DFT results

compound; space group; theory; result; observed
tetragonal inverse spinel SnMg2O4; -; HSE06 hybrid DFT; "theoretical least direct gap 4.91 eV; theoretical band gap with spin-orbit coupling 4.81 eV; density 4.77 g/cm³; energy above competing phases -20 meV/atom"; SnMg2O4 (Fd-3m): density = 4.74 g/cm³
Ti(SO4)(SeO3); P-3; HSE06 hybrid DFT; "theoretical least direct gap 4.00 eV; theoretical band gap with spin-orbit coupling 3.99 eV"; -
SrSiN2; P21/c, No. 14; HSE06 hybrid DFT; theoretical least direct gap 4.19 eV; band gap = 4.2 eV (powder, diffuse reflectance)
Rb2Pd3S4 (rubidium palladium sulfide); Fmmm, No. 69; r²SCANh; "theoretical least direct gap 2.16 eV; theoretical band gap with spin-orbit coupling 2.04 eV; density 4.58 g/cm³; energy above competing phases -72 meV/atom"; -